Simulation summary

Formula; Space group; Case; Theory; Remark; Result; experiment
NbMoCSi; P3m1; P3m1-ordered, unlike-pair fraction 57%; PBEsol; -; mean atomic volume 12.9 Å³/atom; -
ScInGa₂O₆; R3; biaxial ε∥ = +0.75%, (0001) plane; PBEsol; -; "strain energy 1.330 meV atom⁻¹; avg. in-plane stress (+ = tension) 2.869 GPa"; -
VTaO₄; P4̄m2; -; PBEsol; -; wavenumber of the lowest-lying optical phonon at the Brillouin zone centre (negative if imaginary) -103.3 cm^-1; -
4H-SiC; -; biaxial ε∥ = +1.2%, (0001) plane; PBE; -; "strain energy 5.255 meV atom⁻¹; avg. in-plane stress (+ = tension) 6.616 GPa"; -
rhombohedral Sb; R3̄m; biaxial ε∥ = -2%, (0001) plane; PBEsol+D3(BJ); doubtful; electronic DOS in a window of about ±0.2 eV centered on the Fermi energy 0.162 states/eV per atom; -
PtGe3SSe3; R3m; -; PBE; -; mean atomic volume 20.6 Å³/atom; -
magnetite (Fe3O4); Fd-3m; -2.4% biaxial strain in the (001) plane; PBE; not the ground state; mean atomic volume 10.8 Å³/atom; unstrained Fe3O4 (Fd-3m): volume 10.53 Å³/atom (10 K, diffraction)
ordered Cs₀.₅Rb₀.₅I; P4/mmm; -; PBE+D3(BJ); -; formation enthalpy -1.79 eV/atom; -
Cs₂SnBrClI₄; I4mm; +3% equibiaxial strain in (001), other strain components zero; HSE03; -; theoretical minimum direct band gap 1.364 eV; -
Ga₃P₂N; Cc; +1% [100] uniaxial strain; PBEsol; -; effective mass of electrons 0.11 m_e; -
Ag₂Se; Fm3̄m; biaxial ε∥ = +1.2%, (001) plane; PBE; -; "density 7.314 g/cm3; mean nearest-neighbour (NN) spacing 2.791 Å; minimum distance from Ag to its nearest neighbors 2.791 Å; maximum distance from Ag to its first-shell neighbors 2.791 Å; out-of-plane strain normal to (001) -2.213 %"; unstrained Ag2Se (P212121): density 8.187 g/cm³
NiGeC; F4̄3m; lattice parameters set to NiSiC values; PBE; -; theoretical band-gap energy 0.00 eV; -
Pb₅Ge₁₁; P3m1; biaxial ε∥ = +2%, (0001) plane; PBEsol; -; "electronic DOS in a window of about ±0.4 eV centered on the Fermi energy 0.212 states/eV per atom; strain energy 6.380 meV atom⁻¹; avg. in-plane stress (+ = tension) 1.754 GPa"; -
GeH4; Cmcm; -; TPSS; -; electronic DOS in a window of about ±0.2 eV centered on the Fermi energy 0.135 states/eV per atom; -
Ta₅MoC₆; C2/m; -; r²SCAN; -; electronic DOS in a window of about ±0.4 eV centered on the Fermi energy 0.332 states/eV per atom; -
Ca₂MnGeO₅; Cm; -; PBE+U; -; mean atomic volume 14.1 Å³/atom; -